Q: What does DFT (PBEsol) give for ZnGeAs2 in R3m, no. 160?
A: The average volume per atom is 23 Å³ per atom.
In experiments on ZnGeAs2 (I-42d), the volume is 22.40 Å³/atom (diffraction).